Calculated properties

HSE06 gives Cd6S2Se3Te in Cm a volume of 29 Å³/atom.
HSE06 gives orthorhombic Cs2PbTe2 in No. 72 (-2.4% biaxial strain parallel to (001)) a volume of 50 Å³/atom.
MACE-MPA-0 (machine-learned potential) predicts that tetragonal PbCdSe2 in No. 123 has a volume of 25 Å³/atom.
PBEsol predicts that monoclinic TiCo2PtSi4 in No. 6 has a volume of 13 Å³/atom.
mBEEF gives cubic TiAu3 in No. 221 a volume of 17 Å³/atom.
PBEsol gives Zr2W3Cr in R-3m a volume of 17 Å³/atom.
r2SCAN gives Cs4Na2SbP in P-6m2 a volume of 42 Å³/atom.
BEEF-vdW predicts that tetragonal CuAgB2Se4 in No. 82 (+1.5% biaxial strain parallel to (001)) has a volume of 19 Å³/atom.
HSE06 predicts that rhombohedral ScIn3S6 in No. 155 (R32 ordered phase, 38% dissimilar pairs) has a volume of 22 Å³/atom.
r2SCAN predicts that monoclinic InAl7As7P in No. 8 (-1.5% biaxial strain parallel to (100)) has a volume of 23 Å³/atom.
PET-OMAD-S (machine-learned potential) predicts that monoclinic antimony monophosphide (SbP) in No. 12 (at 0.5 GPa) has a volume of 26 Å³/atom.
GFN1-xTB (tight binding) gives wurtzite GaAs in P63mc a volume of 24 Å³/atom. In experiments on GaAs (F-43m), the volume is 22.59 Å³/atom (diffraction).
rev-vdW-DF2 gives trigonal NbW3S3Se5 in No. 156 a volume of 20 Å³/atom.
PBEsol gives hexagonal VSn in No. 191 a volume of 19 Å³/atom.
GFN1-xTB (tight binding) gives TiS in P-6m2 (at 4 GPa) a volume of 15 Å³/atom. When TiS (R-3m) at ambient pressure is measured, the volume is 14.86 Å³/atom (diffraction).
r2SCAN gives trigonal Ir2Cu3Al3 in No. 156 a volume of 14 Å³/atom.
PET-OMAD-S (machine-learned potential) gives Hf3Pt2NiAl3 in P-62m (+1.6% uniaxial strain along [0001]) a volume of 17 Å³/atom.
PET-OMat-S (machine-learned potential) predicts that trigonal TiTa6Nb2 in No. 164 has a volume of 18 Å³/atom.
LDA predicts that CaBaP2Te3Se3 in P1 (remark: doubtful: it relaxed to a cell whose proportions differ from the given one's by over 8%) has a volume of 28 Å³/atom.
r2SCAN+D3(BJ) predicts that monoclinic InSnS3 in No. 12 has a volume of 25 Å³/atom.
rVV10 predicts that monoclinic C18H10Cl2N2O4 in No. 14 (at 1.5 GPa) has a volume of 9 Å³/atom. Experimentally, C18H10Cl2N2O4 (P21/c) at ambient pressure has a volume of 10.73 Å³/atom (305 K, diffraction).
PBEsol predicts that tetragonal CrTiNbN3 in No. 107 (remark: not the ground state) has a volume of 10 Å³/atom.
r2SCAN predicts that Pb5Ge6C in Pm has a volume of 26 Å³/atom.
PBEsol predicts that monoclinic CsIBr in No. 12 (C2/m ordered phase, 100% dissimilar pairs) has a volume of 48 Å³/atom.